Simulation summary

AuCd (space group Pm-3m), on the lattice of AuZn by rVV10 → elastic stiffness constant C44 96.75 GPa, isotropic Poisson ratio (VRH) 0.438; vs observed: unstrained AuCd (bcc, Pm-3m): C44 43.9 GPa (single crystal, ordered)
tetragonal FeCo₃PtNi₃ (space group P4̄m2, tetragonal) by EAM (force field) → elastic stiffness constant C44 107.4 GPa
Mg3Sb2 (space group P-3m1) by PBEsol+SOC → elastic stiffness constant C44 17.32 GPa, isotropic Poisson ratio (VRH) 0.322, speed of sound (longitudinal, polycrystalline) 4.111 km/s, polycrystalline transverse sound velocity 2.107 km/s, Debye characteristic temperature from elastic data 237.9 K; vs observed: longitudinal speed of sound 3.79 km/s, transverse speed of sound 1.98 km/s, Debye temperature 241 K (single crystal, calorimetric, T^3 term of low-temperature heat capacity)
NiHgAsBr (space group P3m1) by SevenNet-l3i5 (machine-learned potential) (remark: doubtful: it relaxed to a cell whose proportions differ from the given one's by over 8%) → elastic stiffness constant C44 8.92 GPa, isotropic Poisson ratio (VRH) 0.432, speed of sound (longitudinal, polycrystalline) 3.138 km/s, polycrystalline transverse sound velocity 1.089 km/s, Debye characteristic temperature from elastic data 128.7 K